Compound & Theory & Mean atomic volume [Å³ per atom] & lab value \\
\hline
tetragonal GaAgS₂ & hybrid DFT (HSE06) & 21.7 & volume = 21.15 Å³/atom (diffraction) \\